Within HSEsol, Cs₂Mg₂Te₃ (C2/m) is found to have a volume of 39.6 Å³/atom.
Within r2SCAN+rVV10, LiEuF₃ (Pm-3m) is found to have a volume of 11.0 Å³/atom.
Within r2SCAN, LuTaO₄ (P2₁) is found to have a volume of 11.2 Å³/atom. In the lab, LuTaO4 (P2/c) shows a volume of 11.92 Å³/atom (diffraction).
Within r2SCAN, Mn2FeNi4Al (P4/mmm) is found to have a volume of 12.0 Å³/atom.
Within r2SCAN, AlHTe (I-4) is found to have a volume of 25.5 Å³/atom.
Within r2SCAN, AgBiCd₂Se₄ (P3m1) is found to have a volume of 28.7 Å³/atom.
RhSbSe (P2₁3) was studied in r2SCAN+D4, where its volume equals 19.9 Å³/atom.
Within PBE, Cu3Au-type ZrIr₃ is found to have a volume of 15.7 Å³/atom. In experiments on it, the volume is 15.33 Å³/atom (diffraction).
Li₃Fe₂PdF₁₂ (P2₁/c) was studied in r2SCAN+U, where its volume equals 11.1 Å³/atom.
Ca₂Ir₃Ga (R-3m) was studied in r2SCAN, where its volume equals 17.8 Å³/atom.
LuB₁₂ (Fm-3m) was studied in PBE, where its volume equals 8.0 Å³/atom.
CaSiF₆ (Fm-3m) was studied in PBE, where its volume equals 15.8 Å³/atom.